First-principles data

When a random alloy of Cd0.25Mn0.75Se (P63mc) is calculated with r2SCAN+rVV10, the volume is 25.6 Å³/atom.
When orthorhombic Ti2HfN2 (Immm, orthorhombic) is calculated with r2SCAN, the volume is 12.3 Å³/atom.
When trigonal Al2Se3 (aluminium selenide) (P3m1, trigonal) is calculated with r2SCAN+rVV10, the volume is 23.0 Å³/atom. Experimentally, Al2Se3 (Cc) has a volume of 24.63 Å³/atom (diffraction).
We ran r2SCAN on Ca2Ru2O7 (Fd-3m) and found that its volume is 12.1 Å³/atom.
When cubic nickel monoxide is calculated with r2SCAN+U, the volume is 9.2 Å³/atom. When it is measured, the volume is 9.12 Å³/atom (diffraction).
We ran r2SCAN+rVV10 on triclinic C16H12MnN2O4 (P-1, triclinic) and found that its volume is 9.3 Å³/atom. Experimentally, it has a volume of 9.89 Å³/atom (293 K, diffraction).
We ran r2SCAN+rVV10 on rhombohedral K2SnS6H6 (R-3, rhombohedral) and found that its volume is 18.9 Å³/atom.
When the random-alloy phase of La2NiPt0.5Ti0.5O6 (P2_1/c, monoclinic) is calculated with r2SCAN+U, the volume is 12.3 Å³/atom.
We ran r2SCAN on a random alloy of Pd2Ge0.762As0.238 (P-62m) and found that its volume is 15.1 Å³/atom.
When the random-alloy phase of YNiSb0.257Bi0.743 (F-43m, cubic) is calculated with r2SCAN, the volume is 22.0 Å³/atom.
We ran r2SCAN+U+rVV10 on monoclinic Co2CaCl6 (C2/m, monoclinic) and found that its volume is 26.2 Å³/atom.
We ran r2SCAN on SrGeO3 (P-1) and found that its volume is 15.1 Å³/atom. When it is measured, the volume is 15.06 Å³/atom (diffraction).
We ran r2SCAN on the random-alloy phase of Mg0.75V0.25S (Fm-3m, cubic) and found that its volume is 17.2 Å³/atom.
When YRu4P12 (Im-3) is calculated with r2SCAN, the volume is 15.3 Å³/atom.
We ran r2SCAN on the random-alloy phase of ZnGe(As0.107P0.893)2 (I-42d, tetragonal) and found that its volume is 20.2 Å³/atom.
When the random-alloy phase of ZnGe0.375Si0.625P2 (I-42d, tetragonal) is calculated with r2SCAN, the volume is 19.3 Å³/atom.